According to rMS-RPBEl, a (010) slab of As2 Ba6 Pt1 (C2/m) (4.6 Å thick film) (remark: doubtful: the gap is so narrow that the bands may be crossed or inverted) has a computed Eg of 0.1 eV. At the GGA-PBEsol level, the (10-10) surface of Zr3RhCo2Ga3 (P-62m) (18.0 Å film) shows a surface energy γ of 2.3 J/m2. At the GGA-PBEsol level, a (10-10) slab of Cr1 Nb1 Si1 (P-62m) (17.1 Å thick film) shows a net spin moment of 0.1 μB/atom. At the BEEF-vdW level, a (100) slab of Ga5 Mn2 (P4/mbm) (4.3 Å thick film) (remark: doubtful: it includes the strain energy of another functional's geometry) shows a surface energy γ of 1.1 J/m2. According to rev-vdW-DF2, Ti2NbP (Cmcm) has a DOS near EF (about ±0.4 eV) of 0.736 states/eV per atom. At the GGA-PBEsol level, Ag1 Cu5 (Cmmm) shows an E_f of 0.1 eV per atom. At the LDA level, Sb substituting for Sn (next to 2 Ge and 2 Sn) in Sn3SiGe4 (Pmm2) (1 in 12) shows a DOS near EF (about ±0.4 eV) of 0.177 states/eV per atom. According to optB88-vdW, Mg2SeI2 (R-3m) has an electron effective mass m* of 0.44 m_e. At the r2SCAN+D4 level, a neutral O monovacancy (V_{O}) (next to 1 Cd, 2 Mg and 3 Zn) in ordered Mg0.25Cd0.25Zn0.5O (P2/m) (32-atom supercell, elemental reference states) shows an energy of formation of 4.6 eV. At the HSE12s level, the (10-10) surface of ZrCoC (P-62m) (15.4 Å film) (remark: doubtful: it includes the strain energy of another functional's geometry) shows a surface energy γ of 2.2 J/m2. At the r2SCAN+SOC level, Mg3Au2Zn (P4/mmm) shows a DOS near EF (about ±0.2 eV) of 0.266 states/eV per atom. According to r2SCAN+D3(BJ)+SOC, a Ge substitutional on P (Ge_{P}) (site 3 of 6) in Al2 In5 N1 P6 (P1) (sublattice concentration 1/12) has a substitution energy E_sub of 2.2 eV. At the HSE level, Bi4 Ni1 (P4/nbm) (remark: doubtful: it includes the strain energy of another functional's geometry) shows an E_f of 0.0 eV per atom. According to PBEsol+DMFT, Au substituting for Al in Co2FeAl (Fm-3m) (1 in 8) has a maximum long-time d-shell magnetic moment in the paramagnetic phase of 2.597 Bohr magnetons and a largest equal-time local magnetic moment of any d shell of 2.799 Bohr magnetons. At the PET-MAD-S 1.6 (machine-learned potential) level, Mo2 Nb1 Ta2 V1 W2 (Cmcm) shows a cell volume per atom of 16 Å^3/atom. At the r²SCAN level, a Hg substitutional on Ga (Hg_{Ga}) in a sheet of ordered In0.5Ga0.5S0.5Te0.5 (sublattice concentration 1/9) shows a cell parameter a of 3.936 Å, a separation of the outermost nuclei along the surface normal of 5.394 Å, a mean dopant–neighbour distance over the 4 closest atoms of 2.740 Å and a relative change in area per atom of -1.593 %. At the GGA-PBEsol level, a (101) slab of indium bismuthide (P4/nmm) (3.5 Å thick film) shows a surface energy γ of 0.4 J/m2. According to r²SCAN, a neutral As vacancy (site 2 of 4) in GaAl6As7 (I-4m2) (28-atom cell) has an average outward movement of the atoms coordinating the defect site of -0.148 Å and a largest displacement of a host atom of 0.895 Å. According to r2SCAN+SOC, a neutral Pt monovacancy (V_{Pt}) in Mo5 Pt4 (I4/mmm) (supercell size: 27 atoms) has a DOS near EF (about ±0.4 eV) of 0.830 states/eV per atom. According to HSE, Ca4Mg6Zn3In (P1) has a cell volume per atom of 26 Å^3/atom. According to GGA-PBEsol, a (110) slab of Ru5 Y1 Zr4 (P4/mmm) (6.9 Å thick film) has a DOS near EF (about ±0.2 eV) of 1.026 states/eV per atom. According to HSE, a Si substitutional on Sb (Si_{Sb}) in Ca1 Pt1 Sb1 (Pnma) (sublattice concentration 1/8) has a substitution energy E_sub of 0.3 eV. According to LDA, a sheet of GeBiSbTe4 (C2/m) (1 layer) has an electron effective mass m* of 0.09 m_e. At the DD-PBE0 level, Cu substituting for Zn (site 3 of 3) in CdZn6O7 (Imm2) (1 in 12) shows a computed width of the largest electronic gap close to EF of 2.089 eV, a computed energy gap between occupied and unoccupied states of 2.089 eV, a net μ_spin per cell of 1 Bohr magnetons and a largest atomic spin magnetic moment of 0.736 Bohr magnetons. At the GGA-PBEsol level, As1 In2 Ti5 (Fmmm) shows a cell volume per atom of 17 Å^3/atom. At the HSE level, a neutral H interstitial in Ca2SnBiO6 (R3) (30-atom cell, from the pure elements) (remark: doubtful: it includes the strain energy of another functional's geometry) shows an energy of formation of 0.9 eV. According to GGA-PBEsol, Y2Fe2In (P2/m) has a cell volume per atom of 20 Å^3/atom. At the r²SCAN level, a (110) slab of As1 Sc4 Se4 (I4/m) (6.0 Å thick film) shows a surface energy γ of 1.0 J/m2. At the r2SCAN+rVV10 level, a S substitutional on Te (S_{Te}) (site 2 of 4) in Bi4 Ge1 Te7 (P-3m1) (sublattice concentration 1/21) shows a cell parameter a of 4.344 Å, a unit-cell edge length c of 24.21 Å, a mean dopant–neighbour distance over the 3 closest atoms of 2.761 Å and a ΔV/V (per-atom volumes) of -0.963 %. According to LAK, full-Heusler Co2FeGe has a net spin moment of 1.5 μB/atom. As measured, it has a saturation moment per atom of 1.42 μB (polycrystal, saturation magnetisation at 5 K). According to r2SCAN+D3(BJ), a sheet of Te2Se (P63mc) (4 layers) (remark: doubtful: the gap is so narrow that the bands may be crossed or inverted) has a computed minimum vertical band gap of 0.296 eV. According to AM05, the (101) surface of PtIn2 (I4/mcm) (4.2 Å film) has a DOS near EF (about ±0.2 eV) of 0.626 states/eV per atom.